{"compound": "L12 CuNi₃", "system": "at p = 4 GPa", "method": "MACE-MPA-0 (machine-learned potential)", "remark": "without LO-TO splitting", "highest Γ-point phonon frequency [cm⁻¹]": 275}
{"compound": "HfZrS₄", "space_group": "P2₁/m, monoclinic", "method": "PBE", "remark": "without LO-TO splitting", "highest Γ-point phonon frequency [cm⁻¹]": 344}
{"compound": "wurtzite InP", "space_group": "P6₃mc, hexagonal", "system": "(0001) in-plane biaxial strain of +1%", "method": "Vashishta (force field)", "remark": "without LO-TO splitting", "highest Γ-point phonon frequency [cm⁻¹]": 354, "expt.": "unstrained InP (zinc blende, F-43m): highest zone-centre phonon 302 cm⁻¹ (confocal micro-Raman)"}
{"compound": "GaSiGe₂", "space_group": "P2, monoclinic", "method": "PET-OMat-S (machine-learned potential)", "remark": "without LO-TO splitting", "highest Γ-point phonon frequency [cm⁻¹]": 237}
{"compound": "TaNbC₂", "space_group": "Imm2, orthorhombic", "method": "PET-OMAD-S (machine-learned potential)", "remark": "without LO-TO splitting", "highest Γ-point phonon frequency [cm⁻¹]": 556}
{"compound": "CuSnO₂", "system": "ultrathin sheet, ε_biax = +1.6% in plane", "method": "PET-OMAD-S (machine-learned potential)", "remark": "without LO-TO splitting", "highest Γ-point phonon frequency [cm⁻¹]": 514}
{"compound": "AlB2-type TaB₂", "space_group": "P6/mmm, hexagonal", "method": "PET-OMAD-S (machine-learned potential)", "remark": "without LO-TO splitting", "highest Γ-point phonon frequency [cm⁻¹]": 777}
{"compound": "Sr2AsH", "space_group": "P4/mmm", "method": "PET-MAD-S 1.6 (machine-learned potential)", "remark": "without LO-TO splitting", "highest Γ-point phonon frequency [cm⁻¹]": 822}
{"compound": "CoPd", "space_group": "P-6m2", "system": "-0.75% uniaxial strain along [0001]", "method": "MACE-MPA-0 (machine-learned potential)", "remark": "without LO-TO splitting", "highest Γ-point phonon frequency [cm⁻¹]": 233}
{"compound": "Sn₂GeSi", "space_group": "Pmm2, orthorhombic", "system": "(001) in-plane biaxial strain of +2%", "method": "PBE", "remark": "without LO-TO splitting", "highest Γ-point phonon frequency [cm⁻¹]": 318}
{"compound": "ScAl₃N₄", "space_group": "Pm-3m, cubic", "system": "+2% [110] uniaxial strain", "method": "PBEsol", "remark": "without LO-TO splitting", "highest Γ-point phonon frequency [cm⁻¹]": 717}
{"compound": "BaMg₂P₂", "space_group": "P-3m1, trigonal", "system": "in the BaCd₂P₂ lattice", "method": "PET-OMat-S (machine-learned potential)", "remark": "without LO-TO splitting", "highest Γ-point phonon frequency [cm⁻¹]": 294}